DFT results

r2SCAN+D3(BJ) gives the (100) surface plane of Rh2O3(II)-type Ga₂O₃ (14.7 Å film) (remark: doubtful: the cell isn't fully relaxed) an EA of 3.79 eV. In the lab, Ga2O3 (C2/m) shows an electron affinity of 4 eV (single crystal, (100) face, photoemission spectroscopy).
r²SCAN gives intermetallic RuPt₄Pd in P4/mmm a bulk modulus B0 of 264 GPa.
HSE06 predicts that Mg₁₆PSe₁₅ in Imm2 has a lattice parameter a of 10.07 Å, a unit cell dimension b of 17.12 Å and a lattice parameter c of 10.19 Å.
PBEsol+SOC predicts that the (100) surface plane of neodymium rhodium phosphide (NdRh₂P₂) in P4/nmm (4.1 Å film) has a net magnetic moment μ of 0.68 μ_B/atom.
LDA gives intermetallic U₃RuRh₂Sn₃ in P6̄ (remark: doubtful: it includes the strain energy of another functional's geometry) a heat of formation of -0.26 eV atom⁻¹.
MS0 predicts that francium palladium telluride (Fr₂Pd₃Te₄) in Fmmm (remark: doubtful: it includes the strain energy of another functional's geometry) has a heat of formation of -0.76 eV atom⁻¹.
SevenNet-l3i5 (machine-learned potential) gives iridium rhodium phosphide (Ir₃RhP₈) in P1 a bulk modulus B0 of 176 GPa.
LDA predicts that a substitutional Sn impurity at the Ge site (SnGe) in Cu₂GeS₃ in Imm2 (1 in 5) (remark: doubtful: it includes the strain energy of another functional's geometry) has a ΔE_sub of 0.02 eV.
HSE06 predicts that the (001) surface plane of yttrium scandium indium nitride (YScInN₃) in P4/nmm (13.9 Å film) has an avg. NN distance rNN of 2.244 Å, a z_max − z_min of the slab's atomic positions of 11.34 Å and a minimum interatomic distance of 2.164 Å.
HSE06 gives a (001) film of Ni4ZnO5 (about 7 Å thick ({110} on the underlying cubic axes), with Co for the outermost Ni) a net magnetic moment μ of 1.00 μ_B/atom.
r²SCAN predicts that intermetallic Fe₅Sn in C2/m has a lattice parameter a of 8.908 Å, a unit cell dimension b of 4.176 Å, a lattice parameter c of 5.202 Å, a ρ_calc of 8.401 g/cm^3, an avg. NN distance rNN of 2.505 Å and a cell angle beta (conventional cell) of 125.6 °.
MACE-MPA-0+D3(BJ) (machine-learned potential) gives CsK2OCl in P4/mbm a heat of formation of -1.57 eV atom⁻¹.